Simulation summary

## strontium zincate (R3̄m, rhombohedral), (101̄0) in-plane biaxial strain of -2%
DSH results
calculated band gap: 5.3 eV
experiment: SrZnO2 (Pnma): band gap = 3.95 eV (nanostructure, optical absorption edge)

## Na9PTe3 (Pm-3m)
HLE17 results
mean electron mass: 0.27 electron masses

## Ba₂CaSb₂ (P3̄m1, trigonal)
PET-OMat-S (machine-learned potential) results
energy of formation: -0.9 eV per atom

## GaB2As3 (P63mc)
r²SCAN results
density: 5.298 g/cm³
mean distance to the nearest neighbour: 2.139 Å
lattice constant a: 3.564 Å
lattice constant c: 18.01 Å
mean distance from the Ga site to its 4 nearest neighbours: 2.342 Å

## TiV₂Mn (Fm3̄m, cubic)
MACE-MPA-0 (machine-learned potential) results
elastic constant C11: 241.8 GPa
elastic constant C12: 95.88 GPa
elastic constant C44: -15.33 GPa

## Cu₃LaAs₂ (P3̄m1, trigonal)
GGA-PBEsol results
volume: 17 Å³ per atom

## RaSnCl₆ (R3̄, rhombohedral)
PET-MAD-S 1.6+D3(BJ) (machine-learned potential) results
bulk modulus: 24 GPa

## Cs2AgAuCl6 (I4/mmm), +0.8% uniaxial strain along [001]
GGA-PBEsol results
lattice constant a: 7.188 Å
lattice constant c: 11.07 Å
density: 4.547 g/cm³
mean distance to the nearest neighbour: 2.598 Å
shortest distance from Cl to its first shell of neighbours: 2.330 Å
longest distance from Cl to its first shell of neighbours: 2.365 Å
experiment: unstrained Cs2AgAuCl6 (tetragonal perovskite superlattice, I4/mmm): a = 7.38, c = 11.01 Å